First-principles data

With r2SCAN meta-GGA, we obtain for Si5C (space group P3m1) (at 6 GPa) a lattice constant a of 3.522 Å, a lattice constant c of 8.886 Å, a density of 2.651 g/cm³, a mean distance to the nearest neighbour of 2.099 Å, a shortest distance from C to its first shell of neighbours of 1.895 Å and a longest distance from C to its first shell of neighbours of 2.103 Å.
When Rb0.5K0.5Cl (alloy, rock salt, Fm-3m) is measured, the density is 2.434 g/cm³ (300 K, X-ray density). With HSE06 hybrid DFT, we obtain for ordered Rb0.5K0.5Cl (space group R-3m) a lattice constant a of 4.595 Å, a lattice constant c of 22.56 Å, a density of 2.361 g/cm³ and a mean distance to the nearest neighbour of 3.226 Å.
With r2SCAN meta-GGA, we obtain for HfSiC2 (space group P3m1) (-1% uniaxial strain along [0001]) a lattice constant a of 3.376 Å, a lattice constant c of 5.285 Å, a density of 7.340 g/cm³, a mean distance to the nearest neighbour of 1.943 Å, a shortest distance from Hf to its first shell of neighbours of 2.074 Å and a longest distance from Hf to its first shell of neighbours of 2.224 Å.
With DFT (PBEsol), we obtain for thallium hexafluoroantimonate (TlSbF6) (space group C2/m) (-0.5% biaxial strain in the (001) plane) a lattice constant a of 8.309 Å, a lattice constant b of 6.958 Å, a lattice constant c of 5.875 Å, a density of 4.710 g/cm³, a mean distance to the nearest neighbour of 2.019 Å and a shortest distance from Sb to its first shell of neighbours of 1.905 Å.
With DFT (PBEsol), we obtain for BaZnIn (space group C2/m) a lattice constant a of 11.40 Å, a lattice constant b of 4.984 Å, a lattice constant c of 8.020 Å, a density of 6.347 g/cm³, a mean distance to the nearest neighbour of 2.968 Å and a β of the conventional cell of 133.2 °.
Experimentally, TaB2 (P6/mmm) has a = 3.09, c = 3.24 Å (C32) and a density of 12.6 g/cm³ (AlB2 type, X-ray density). Calculations on AlB2-type tantalum diboride with r2SCAN meta-GGA yield a lattice constant a of 3.089 Å, a lattice constant c of 3.309 Å, a density of 12.30 g/cm³, a mean distance to the nearest neighbour of 2.000 Å and a mean distance from Ta to its 12 nearest neighbours of 2.433 Å.
With DFT (PBEsol), we obtain for CaPd2Zn2 (space group Fmmm) (remark: doubtful: the k-mesh, or the interpolation on it, may be too coarse) a lattice constant a of 5.669 Å and a lattice constant b of 5.674 Å.
As measured, unstrained WSi2 (CrSi2 type (C40), P6222) has a density of 10.12 g/cm³ (X-ray density). As measured, unstrained WSi2 (hexagonal, P6222) has a = 4.614, c = 6.414 Å. With r2SCAN meta-GGA, we obtain for hexagonal tungsten disilicide (space group P6222) (-1% uniaxial strain along [1-100]) a lattice constant a of 4.546 Å, a lattice constant c of 6.629 Å, a density of 10.02 g/cm³, a mean distance to the nearest neighbour of 2.564 Å, a shortest distance from Si to its first shell of neighbours of 2.556 Å and a longest distance from Si to its first shell of neighbours of 2.665 Å.
With r2SCAN meta-GGA, we obtain for HfIrCu (space group Cmcm) a lattice constant a of 4.193 Å, a lattice constant b of 9.088 Å, a lattice constant c of 5.058 Å, a density of 14.96 g/cm³, a mean distance to the nearest neighbour of 2.615 Å and a shortest distance from Ir to its first shell of neighbours of 2.610 Å.
Calculations on Sn3GeS2Se6 (space group P3m1) (+0.8% biaxial strain in the (0001) plane) with r2SCAN+D3(BJ) yield a lattice constant a of 3.758 Å, a lattice constant c of 24.37 Å, a density of 5.386 g/cm³, a mean distance to the nearest neighbour of 2.641 Å, a shortest distance from Ge to its first shell of neighbours of 2.608 Å and a longest distance from Ge to its first shell of neighbours of 2.610 Å.
Calculations on Li3PSe4 (space group Pmn21) (at 1.5 GPa) with r2SCAN meta-GGA yield a lattice constant a of 8.029 Å, a lattice constant b of 6.816 Å, a lattice constant c of 6.457 Å, a density of 3.455 g/cm³, a mean distance to the nearest neighbour of 2.306 Å and a shortest distance from P to its first shell of neighbours of 2.199 Å.
In the lab, SiTe2 (phase not stated) shows a density of 4.39 g/cm³. Calculations on SiTe2 (space group Ibam) with r2SCAN+D3(BJ) yield a lattice constant a of 6.772 Å, a lattice constant b of 9.558 Å, a lattice constant c of 6.435 Å, a density of 4.518 g/cm³, a mean distance to the nearest neighbour of 2.522 Å and a shortest distance from Si to its first shell of neighbours of 2.522 Å.
With r2SCAN meta-GGA, we obtain for ordered Cd0.75Zn0.25Te (space group P-4m2) a lattice constant a of 4.546 Å, a lattice constant c of 12.96 Å, a density of 5.658 g/cm³ and a mean distance to the nearest neighbour of 2.775 Å.
With HSE06 hybrid DFT, we obtain for AgCdAlTe3 (space group Cm) a lattice constant a of 14.93 Å, a lattice constant b of 4.453 Å, a lattice constant c of 6.482 Å, a density of 5.389 g/cm³, a mean distance to the nearest neighbour of 2.676 Å and a β of the conventional cell of 115.7 °.
Measurements on C6H4ClNO2 (P1) find a = 3.678, b = 6.937, c = 7.037 Å (single crystal, 90 K, single-crystal X-ray diffraction, on the paper's own axes). With r2SCAN+D3(BJ), we obtain for C6H4ClNO2 (space group P1) (at 4 GPa) a lattice constant a of 3.365 Å, a lattice constant b of 6.523 Å, a lattice constant c of 6.669 Å, a density of 2.037 g/cm³, a mean distance to the nearest neighbour of 1.206 Å and a shortest distance from N to its first shell of neighbours of 1.325 Å.
Measurements on Cu2ZnSnS4 (I-4) find a = 5.427, c = 10.848 Å (kesterite, X-ray diffraction) and a density of 4.564 g/cm³ (kesterite, 300 K, X-ray). With r2SCAN meta-GGA, we obtain for Cu2ZnSnS4 (space group I-4) a lattice constant a of 5.414 Å, a lattice constant c of 10.82 Å, a density of 4.601 g/cm³ and a mean distance to the nearest neighbour of 2.322 Å.
As measured, CdIn2Se4 (tetragonal pseudocubic, P-42m) has a density of 5.54 g/cm³. Calculations on cadmium indium selenide (CdIn2Se4) (space group I-42m) with r2SCAN meta-GGA yield a lattice constant a of 5.828 Å, a lattice constant c of 12.02 Å, a density of 5.352 g/cm³ and a mean distance to the nearest neighbour of 2.619 Å.
With r2SCAN meta-GGA, we obtain for ordered Si0.5Ge0.125Sn0.375 (space group R3m) (-1% biaxial strain in the (0001) plane) a lattice constant a of 4.102 Å, a lattice constant c of 41.47 Å, a density of 4.460 g/cm³, a mean distance to the nearest neighbour of 2.488 Å, a shortest distance from Sn to its first shell of neighbours of 2.549 Å and a longest distance from Sn to its first shell of neighbours of 2.708 Å.
Calculations on ZrSn2S3Se3 (space group P3m1) with r2SCAN+D3(BJ) yield a lattice constant a of 3.738 Å, a lattice constant c of 18.18 Å, a density of 4.997 g/cm³ and a mean distance to the nearest neighbour of 2.619 Å.
Calculations on Y2ScPt6Pd3 (space group C2/m) with r2SCAN meta-GGA yield a lattice constant a of 10.00 Å, a lattice constant b of 5.708 Å, a lattice constant c of 7.023 Å, a density of 14.18 g/cm³, a mean distance to the nearest neighbour of 2.821 Å and a β of the conventional cell of 90.94 °.
With r2SCAN meta-GGA, we obtain for BaSiN2 (space group I-42d) (+1.6% biaxial strain in the (110) plane) a lattice constant a of 5.519 Å, a lattice constant c of 7.686 Å, a density of 5.492 g/cm³, a mean distance to the nearest neighbour of 2.013 Å, a shortest distance from Ba to its first shell of neighbours of 2.808 Å and a longest distance from Ba to its first shell of neighbours of 2.857 Å.
Calculations on CsTlCu2Br3Cl (space group P1) (-2.4% biaxial strain in the (001) plane) with r2SCAN meta-GGA yield a lattice constant a of 6.589 Å, a lattice constant b of 6.881 Å, a lattice constant c of 7.265 Å, a density of 4.582 g/cm³, a mean distance to the nearest neighbour of 2.470 Å and a strain normal to the (001) plane of 3.072 %.
Calculations on AgInSn2 (space group Pmm2) with r2SCAN meta-GGA yield a lattice constant a of 3.142 Å, a lattice constant b of 4.214 Å, a lattice constant c of 7.335 Å, a density of 7.867 g/cm³ and a mean distance to the nearest neighbour of 3.096 Å.
With HSE06 hybrid DFT, we obtain for KTlSn2Br6 (space group R3) a lattice constant a of 8.308 Å, a lattice constant c of 20.35 Å, a density of 3.934 g/cm³ and a mean distance to the nearest neighbour of 2.873 Å.
With r2SCAN meta-GGA, we obtain for GeSi2 (space group P-3m1) (at 1 GPa) a lattice constant a of 3.881 Å, a lattice constant c of 9.500 Å, a density of 3.451 g/cm³, a mean distance to the nearest neighbour of 2.361 Å, a shortest distance from Ge to its first shell of neighbours of 2.382 Å and a longest distance from Ge to its first shell of neighbours of 2.397 Å.
With HSE06 hybrid DFT, we obtain for Sr2AgAuO4 (space group C2/m) (+1% biaxial strain in the (100) plane) a lattice constant a of 6.993 Å, a lattice constant b of 9.951 Å, a lattice constant c of 3.645 Å, a density of 7.124 g/cm³, a mean distance to the nearest neighbour of 2.149 Å and a shortest distance from Sr to its first shell of neighbours of 2.553 Å.
When unstrained PbSe2 (I4/mcm) is measured, a = 6.427, c = 7.703 Å (powder X-ray diffraction). Calculations on lead diselenide (PbSe2) (space group I4/mcm) (+1.5% biaxial strain in the (001) plane) with r2SCAN meta-GGA yield a lattice constant a of 6.574 Å, a lattice constant c of 7.702 Å, a density of 7.288 g/cm³, a mean distance to the nearest neighbour of 2.662 Å, a shortest distance from Pb to its first shell of neighbours of 3.224 Å and a longest distance from Pb to its first shell of neighbours of 3.224 Å.
As measured, BN (P63/mmc) has a = 2.5, c = 6.65 Å (hexagonal) and a density of 2.27 g/cm³ (h-BN). With r2SCAN+rVV10, we obtain for h-BN (space group P63/mmc) a lattice constant a of 2.501 Å, a density of 2.332 g/cm³, a mean distance to the nearest neighbour of 1.444 Å, a shortest distance from N to its first shell of neighbours of 1.444 Å and a longest distance from N to its first shell of neighbours of 1.444 Å.
With r2SCAN meta-GGA, we obtain for Si3C (space group P3m1) (at 3 GPa) a lattice constant a of 3.378 Å, a lattice constant c of 17.50 Å, a density of 2.773 g/cm³, a mean distance to the nearest neighbour of 2.012 Å, a shortest distance from C to its first shell of neighbours of 1.901 Å and a longest distance from C to its first shell of neighbours of 2.028 Å.
With r2SCAN meta-GGA, we obtain for In5N2P2As (space group R3m) (+0.8% biaxial strain in the (0001) plane) a lattice constant a of 3.964 Å, a lattice constant c of 48.83 Å, a density of 5.539 g/cm³, a mean distance to the nearest neighbour of 2.345 Å, a shortest distance from P to its first shell of neighbours of 2.490 Å and a longest distance from P to its first shell of neighbours of 2.547 Å.
When unstrained HfB2 (P6/mmm) is measured, a = 3.14, c = 3.48 Å (powder). When unstrained HfB2 (hexagonal, P6/mmm) is measured, the density is 11.2 g/cm³ (theoretical density). Calculations on hexagonal hafnium diboride (+1% uniaxial strain along [1-100]) with r2SCAN meta-GGA yield a lattice constant a of 3.159 Å, a lattice constant c of 3.472 Å, a density of 11.13 g/cm³, a mean distance to the nearest neighbour of 2.046 Å, a shortest distance from Hf to its first shell of neighbours of 2.511 Å and a longest distance from Hf to its first shell of neighbours of 2.521 Å.
As measured, NaSbSe2 (β, NaCl type, high-temperature modification, Fm-3m) has a density of 4.68 g/cm³ (directly measured, not X-ray density). Calculations on NaSbSe2 (space group R-3m) with HSE06 hybrid DFT yield a lattice constant a of 4.111 Å, a lattice constant c of 21.16 Å, a density of 4.869 g/cm³, a mean distance to the nearest neighbour of 2.919 Å, a shortest distance from Na to its first shell of neighbours of 3.038 Å and a longest distance from Na to its first shell of neighbours of 3.038 Å.